## N4YZr4 (space group I4/m, tetragonal), (001) surface, film 6.8 angstroms in thickness
mBEEF results
work function Φ: 2.33 eV

## AgF2 (space group I4/mcm, tetragonal), (101) surface, film 11.1 angstroms in thickness
r²SCAN results
remark: doubtful: the cells may differ in a second way, such as a distortion that only some of them made, so their differences needn't come from the stated change
work function Φ: 6.72 eV

## Co4IrRu2 (space group R3m, rhombohedral), (11-20) surface, film 5.2 angstroms in thickness
vdW-DF-C09 results
work function Φ: 4.44 eV

## CrGe2 (space group Pnma), (001) surface, 4.1 Å film
LDA results
work function Φ: 4.27 eV

## ordered W0.4Mo0.6Se2, point defect Ta_Mo (site 3 of 3) in a sheet, dopant: Ta, 16.7%
LDA results
work function Φ: 5.73 eV

## InPdTiZr (space group P4mm, tetragonal), (110) surface, film 6.4 angstroms in thickness
MGGAC results
work function Φ: 4.17 eV

## Ru2NiCu5 (space group P3m1), (11-20) surface, 6.4 Å film
HSE results
work function Φ: 4.50 eV

## PtV11 (space group Immm, orthorhombic), (001) surface, film 12.4 angstroms in thickness
r²SCAN+SOC results
work function Φ: 4.79 eV

## AuRh2Y4 (space group R-3m, rhombohedral), (10-11) surface, film 4.1 angstroms in thickness
BEEF-vdW results
work function Φ: 2.61 eV

## Rh5Sn (space group C2/m, monoclinic), (010) surface, film 5.8 angstroms in thickness
MVS results
work function Φ: 4.85 eV

## NTaV (space group P3m1, trigonal), (11-20) surface, film 4.5 angstroms in thickness
HSE results
work function Φ: 3.60 eV

## CaMgSb (space group I4/mmm, tetragonal), (100) surface, film 6.6 angstroms in thickness
r²SCAN results
work function Φ: 3.59 eV

## Fe (space group Fm-3m, cubic), (111) surface, film 9.8 angstroms in thickness
r²SCAN results
remark: doubtful
work function Φ: 4.79 eV
experiment: Fe (Im-3m): work function = 4.81 eV ((111) face)

## Hf5Ru6Zr (space group Cmmm, orthorhombic), (010) surface, film 6.8 angstroms in thickness
GGA-PBEsol results
work function Φ: 4.48 eV

## Li, (0001) film, about 15 Å thick, with Ag for the outermost Li
GGA-PBEsol results
work function Φ: 4.07 eV

## HfPt3Se8, Nb substituting for Pt (site 2 of 2) in a sheet, 1 in 9
GGA-PBEsol results
work function Φ: 4.81 eV

## Ag2Cu3 (space group R-3m, rhombohedral), (10-11) surface, film 9.4 angstroms in thickness
r²SCAN+SOC results
work function Φ: 4.28 eV

## Ir7Rh3 (space group C2/m, monoclinic), (100) surface, film 13.5 angstroms in thickness
GGA-PBEsol results
work function Φ: 4.96 eV

## Cu2PdPt (space group Fm-3m, cubic), (110) surface, film 10.5 angstroms in thickness
GGA-PBEsol results
work function Φ: 5.31 eV

## BaIn2Mg2Sr2 (space group R-3m, rhombohedral), (11-20) surface, film 13.0 angstroms in thickness
r²SCAN+SOC results
work function Φ: 3.12 eV

## BiKSr, film with its surfaces parallel to the (10-10) planes, around 10 Å in thickness
r²SCAN results
work function Φ: 3.55 eV

## Co2PdNi (space group P-6m2), (11-20) surface, 7.7 Å film
GGA-PBEsol results
work function Φ: 4.61 eV

## Mg2Sc2Zr, (001) film, about 11 Å thick (on the ordered crystal's own axes)
HSE results
work function Φ: 2.99 eV

## CaMgLa2 (space group P4/mmm), (110) surface, 11.3 Å film
r²SCAN results
work function Φ: 2.92 eV